Simulation summary

| Crystal | Symmetry | Method | Volume [Å^3/atom] | experiment |
|---|---|---|---|---|
| α-PbO2-type germanium dioxide | - | revPBE+D3 | 9.7 | GeO2 (P42/mnm): volume 9.21 Å³/atom (diffraction) |
| MgAl2SnO6 | P-3m1 | MACE-MPA-0+D3(BJ) (machine-learned potential) | 11.1 | - |
| CoPt | Pm-3m | LDA | 12.8 | CoPt (P4/mmm): volume 13.34 Å³/atom (diffraction) |
| YZn3PAs2 | P-6m2 | LDA | 24.6 | - |